NbAs in I4<sub>1</sub>md by PET-OMAD-S (machine-learned potential) => elastic constant C44 75.83 GPa, Poisson's ratio (Hill average) 0.291, longitudinal speed of sound in a polycrystal 5.612 km/s, transverse speed of sound in a polycrystal 3.046 km/s, elastic Debye temperature 391.9 K; vs experiment: Debye temperature = 450 K (Weyl semimetal phase, single crystal, calorimetric, thermal relaxation calorimetry)
HgZnSnS4 in I-4, -3% uniaxial strain along [110] by HSE06@PBE => computed smallest direct gap 2.109 eV
In<sub>5</sub>GaAs<sub>5</sub>Sb in P3m1 by RPBE => volume 30.8 Å³ per atom
GeSc<sub>2</sub>Se<sub>2</sub>Te<sub>2</sub> in I-4m2, (001) plane strained biaxially by +1.5% by PBEsol => volume 26.3 Å³ per atom